First-principles data

[r²SCANh] tetragonal WCu2S4 (P-42c): calculated energy band gap = 2.2 eV [lab value: WCu2S4 (I-42m): band gap 2.1 eV (powder, diffuse reflectance)]
[r²SCAN, with independent particles] tetragonal Ru4Zr2ScEr (P4mm): k (film, λ = 365 nm) = 2.54, film RI at 365 nm = 3.73
[r²SCAN+U] spinel Co2ZnO4: volume per atom = 9 Å3/atom
[r²SCAN with independent particles and HSE06's gap, at long wavelengths] monoclinic Sn2Zn4SeS3Cl8 (P2/c), gap: HSE06, wavelength: 589, thickness: 500: independent-particle refractive index in the long-wavelength limit = 1.97, static birefringence Δn (IPA) = 0.019
[Boltzmann equation in r²SCAN+rVV10] trigonal InGeTe3 (P-31m): coherence fraction κC/(κP + κC) at 300 K from r2SCAN BTE calculations = 6.00 %, highest-to-lowest directional ratio of lattice thermal conductivity κl at 300 K obtained by solving the BTE with r2SCAN force constants = 2.98, worst-direction phonon thermal conductivity kph at 300 K (Boltzmann transport, r2SCAN) = 0.76 W/m-K, average phonon broadening relative to mode frequency at 300 K from the BTE with the r2SCAN functional = 2.70 %, lattice thermal conductivity (κxx + κyy + κzz)/3 at 300 K (r2SCAN, BTE) = 1.75 W/m-K [lab value: InGeTe3 (R-3): thermal conductivity 0.78 W/(m K) (polycrystal, 295 K, laser flash with Dulong-Petit heat capacity)]
[vdW-DF-cx] IrTe2 (P-1): heat of formation = -0.2 eV/atom
[Meep, on r²SCAN with the gap of HSE06] β-NaFeO2-type ZnGeN2: efficiency η of a metalens zone (λ = 532 nm) = 46 %
[r²SCAN] WO3 (P6): density = 6.73 g/cm³, E_hull (compound itself excluded from the hull) = 10 meV per atom, cohesive energy of the solid = 6.43 eV/atom [lab value: WO3 (P21/c): density 7.16 g/cm³ (crystalline, approximate), cohesive energy 2439.8 kJ/mol, or 6.3217 eV per atom (standard enthalpy of atomisation at 298 K)]
[r²SCAN] Au4Cd3Zn (P4/mmm): rms group velocity of electrons at the Fermi energy = 14.02 10⁵ m/s, ωp,a = 8.25 eV, b-axis plasma frequency = 8.25 eV, unscreened plasma frequency along c = 8.54 eV
[r²SCAN+U] monoclinic V2LuLaO6 (P2_1): heat of formation = -3.2 eV/atom
[DD-r²SCANH with spin-orbit coupling] cubic SrCsAsO3 (P2_13): difference between the lowest direct and fundamental band gaps (E_dir − Eg) in DD-r2SCANH = 0.07 eV
[r²SCAN+U] CuHfO3 (P21/c) (remark: the magnetic order is undecided): magnetic moment = 0.2 μB per atom